Mn3P (I-4): theory against experiment

Lattice constant c
- lab: 4.57 Å (Fe3P type)
- calculated, GGA-PBEsol: 4.367 Å

Lattice constant a
- lab: 9.181 Å (Guinier X-ray powder diffraction)
- lab: 9.178 Å (Fe3P type, X-ray diffraction)
- lab: 9.16 Å (Cr3P type)
- calculated, GGA-PBEsol: 8.779 Å

Density
- lab: 6.753 g/cm³ (X-ray)
- lab: 6.7 g/cm³
- lab: 6.698 g/cm³ (X-ray)
- calculated, r²SCAN: 6.2 g/cm³
- calculated, GGA-PBEsol: 7.728 g/cm³

Volume
- lab: 12.13 Å³/atom (diffraction)
- calculated, r²SCAN: 13.11 Å³/atom
- calculated, SevenNet-l3i5 (machine-learned potential): 10.94 Å³/atom
- calculated, SevenNet-0 (machine-learned potential): 10.82 Å³/atom
- calculated, GGA-PBEsol: 10.52 Å³/atom

Band gap
- lab: 0 eV (a metal, no gap)
- calculated, PBEsol+DMFT: 0.00 eV
- calculated, GGA-PBEsol: 0.00 eV
- calculated, r²SCAN: 0.00 eV
- calculated, HSE06: 0.00 eV